Computed values

Within r2SCAN, Rb$_2$TiH$_5$ in P4/mmm is found to have a volume of 19.6 Å³/atom. In$_4$Te$_2$SeS in R3m (+1.5% biaxial strain in the (0001) plane) was studied in LDA, where its volume equals 30.6 Å³/atom. Experimentally, C20H8N2S4 (P21) at ambient pressure has a volume of 12.16 Å³/atom (298 K, diffraction). Within r2SCAN+D3(BJ), C$_{20}$H$_8$N$_2$S$_4$ in P2$_1$ (at 6 GPa) is found to have a volume of 9.6 Å³/atom. Pd10SeS7 in P1 was studied in SevenNet-0 (machine-learned potential), where its volume equals 17.5 Å³/atom. orthorhombic CZGS (-0.8% uniaxial strain along [010]) was studied in PBEsol, where its volume equals 18.2 Å³/atom. CdZn5O6 in P3m1 was studied in r2SCAN, where its volume equals 12.6 Å³/atom. Within PBEsol, ScPb$_2$PO$_6$ in P4/mmm is found to have a volume of 11.9 Å³/atom. ordered Ir$_2$Te$_{1.25}$S$_{1.75}$ in P1 (+1.2% biaxial strain in the (001) plane) was studied in PBEsol, where its volume equals 18.7 Å³/atom. C$_8$H$_6$N$_2$O$_2$Te$_4$ in P$\bar{1}$ (+1% biaxial strain in the (010) plane) was studied in r2SCAN+D3(BJ), where its volume equals 14.8 Å³/atom. B2Al3N3P2 in R3m was studied in SevenNet-0 (machine-learned potential), where its volume equals 11.0 Å³/atom. Within rev-vdW-DF2, Hg$_3$GeO$_4$ in P1 (-1.5% biaxial strain in the (100) plane) is found to have a volume of 17.6 Å³/atom. In experiments on USeAs (P4/nmm), the volume is 22.11 Å³/atom (diffraction). USeAs in P4/nmm was studied in r2SCAN, where its volume equals 23.2 Å³/atom. In the lab, C22H8NiO6S12 (P21/c) at ambient pressure shows a volume of 14.38 Å³/atom (290 K, diffraction). Within rVV10, C$_{22}$H$_8$NiO$_6$S$_{12}$ in P2$_1$/c (at 1.5 GPa) is found to have a volume of 13.1 Å³/atom. ordered Al$_{0.6}$In$_{0.4}$N in Immm was studied in r2SCAN, where its volume equals 10.2 Å³/atom. Within HSE06, TlCu3Se2 in C2/m is found to have a volume of 20.3 Å³/atom. Within HSE06, HgZn$_4$S$_3$Se$_2$ in Imm2 is found to have a volume of 22.3 Å³/atom. ordered Bi$_2$S$_{1.5}$Te$_{1.5}$ in R3m was studied in r2SCAN+D3(BJ), where its volume equals 30.2 Å³/atom. Within rev-vdW-DF2, Cs$_2$RbRhO$_6$ in Fm$\bar{3}$m is found to have a volume of 19.0 Å³/atom. Within GAM, CuPS$_3$ in P4$_2$/mnm (at 3 GPa) is found to have a volume of 20.3 Å³/atom. Hf$_3$Ta$_5$N$_8$ in Amm2 was studied in r2SCAN, where its volume equals 10.9 Å³/atom. Within r2SCAN, Pd$_2$Cu$_3$Ni$_2$ in R3m is found to have a volume of 12.4 Å³/atom. Within PBEsol, Mg$_3$TaAu$_4$ in P4/mmm is found to have a volume of 17.1 Å³/atom. ScInGaTiO6 in R3 was studied in PET-OMat-S (machine-learned potential), where its volume equals 11.6 Å³/atom. In experiments on Fe2P2O7 (P21/c), the volume is 10.37 Å³/atom (296 K, diffraction). iron(II) pyrophosphate in P2$_1$/c was studied in r2SCAN, where its volume equals 11.0 Å³/atom.